crystal; symmetry; functional; remark; formation energy [eV/atom]; lab value
orthorhombic ZnGeN2; Pna21; r2SCAN-L; -; -0.3; -
β-FeB; Pnma; PET-OMat (a learned potential that was trained on PBE), at its own relaxed structure and not DFT's; -; -0.4; formation enthalpy = -71.2 kJ/mol (orthorhombic)
CeSi; Pnma; rev-vdW-DF2; -; -0.6; -
intermetallic TmAu3; Pmmn, no. 59; PBE+D3; -; -0.7; -
Tl4Ta2S11 (thallium tantalum sulfide); P-1, no. 2; DFT (PBEsol); -; -0.6; -
CsCdAuS2 (cesium cadmium gold sulfide); Cmme, no. 67; DFT (PBE); -; -0.7; -
W18O49 (tungsten oxide); P2/m, no. 10; r2SCAN, corrected for spin-orbit coupling; -; -2.3; formation enthalpy = -13800 kJ/mol (monoclinic)
Na6Si3OS8; P21/c, no. 14; DFT (PBE); -; -1.2; -
corundum-type Nb2Co4O9; -; PBE+D3; D3 may have made this false; -1.6; -
trigonal Bi2Cs3Br9; -; vdW-DF2; -; -1.3; -
scheelite WCaO4; -; hybrid DFT (HSE06); -; -2.7; formation enthalpy = -1645.2 kJ/mol (single crystal, 298 K)
Tl3AsSe3; R3m; DFT (PBE); -; -0.3; -
CuH; P63mc; rVV10; -; 0.2; formation enthalpy = 5.1 kcal/mol (298 K)
colquiriite-type AlSrLiF6; -; BEEF-vdW; -; -3.7; -
Ba6SbB3S12; P21/c, no. 14; revPBE+D3; -; -1.5; -
SrGa2O4 (strontium gallium oxide); P21/c, no. 14; r2SCAN0; -; -2.5; -
Ni2B (nickel boride); I4/mcm, no. 140; BEEF-vdW; -; -0.3; formation enthalpy = -63.8 kJ/mol (tetragonal, 298 K)
NaB3O5; P21/c; vdW-DF-cx; -; -2.4; formation enthalpy = -2299.1 kJ/mol, or -2.6476 eV/atom (monoclinic, 298 K)
RbC8; Fddd; optB86b-vdW; -; 0.0; formation enthalpy = -47.8 kJ/mol, or -0.055 eV/atom
intermetallic TaFe2; P63/mmc, no. 194; RPBE; -; -0.2; formation enthalpy = -57.8 kJ/mol, or -0.2 eV/atom
intermetallic YAl2; Fd-3m, no. 227; r2SCAN+rVV10; -; -0.6; formation enthalpy = -160 kJ/mol, or -0.554 eV per atom (give or take 0.026, at 298 K, by high-temperature Calvet calorimetry)
α-MoO3; Pnma, no. 62; DFT (PBEsol); -; -1.9; formation enthalpy = -180.3 kcal/mol (orthorhombic MoO3 type, 298 K)
BaCu2GeS4; P3121; rev-vdW-DF2; -; -0.9; -
green phase CuYb2BaO5; -; RPBE; -; -2.2; -